DFT results

| compound | space group | case | functional | result | experiment |
|---|---|---|---|---|---|
| V2F9 | P1 | element: Li | r²SCAN+U | average Li intercalation voltage 5.27 V; gravimetric capacity when filled with Li 96 mAh/g | - |
| PrPt3B | P4mm | - | DFT (PBE) | atomic volume 16.9 Å³/atom | volume 16.15 Å³/atom (diffraction) |
| trigonal ZrVF<sub>6</sub> | P-31m, no. 162 | - | r²SCAN+U | D<sub>calc</sub> 3.43 g/cm3 | - |
| AgPdCrF6 | P42nm | - | a study of an altermagnet's splitting in HSE06 (with r²SCAN+U's k-mesh correction) | mean altermagnetic spin-splitting energy calculated with the HSE06 hybrid functional 0.023 eV | - |